Calculated properties

Calculations on CaSn2CdO4 (#6) with MACE-MPA-0 (machine-learned potential) yield a mean atomic volume of 18.7 Å3/atom.
With PBE+U, we obtain for BaFe2Ge2O8 (#165) a mean atomic volume of 17.2 Å3/atom.
With SevenNet-0 (machine-learned potential), we obtain for Co3Cu5 (#10) a mean atomic volume of 11.5 Å3/atom.
With rigid-ion Morse (force field), we obtain for ordered Ge0.5Si0.5O2 (#150) (uniaxial strain ∥ [0001]: +1%) a mean atomic volume of 18.2 Å3/atom.
With r2SCAN, we obtain for Nb8As3P5 (Cm) a mean atomic volume of 16.6 Å3/atom.
With AM05, we obtain for InTiCN (#123) a mean atomic volume of 11.5 Å3/atom.
With PET-MAD-S 1.6 (machine-learned potential), we obtain for Ti8C5 (R-3m) (-1.5% biaxial strain in the (0001) plane) a mean atomic volume of 12.1 Å3/atom.
Calculations on In2Al2GaN5 (#5) with PBEsol yield a mean atomic volume of 12.4 Å3/atom.
With SevenNet-0 (machine-learned potential), we obtain for YNbO4 (#2) a mean atomic volume of 12.9 Å3/atom. Experimentally, YNbO4 (C2/c) has a volume of 12.22 Å³/atom (diffraction).
With PBE, we obtain for ordered Hf0.5Zr0.5C (#166) a mean atomic volume of 12.8 Å3/atom.
With LDA, we obtain for Fe4C (#221) (AFM, alternating (111) planes) (remark: doubtful) a mean atomic volume of 9.6 Å3/atom.
With SevenNet-l3i5+D3(BJ) (machine-learned potential), we obtain for ordered Ge0.25Si0.75O2 (#5) (uniaxial strain ∥ [010]: +2.4%) a mean atomic volume of 14.3 Å3/atom.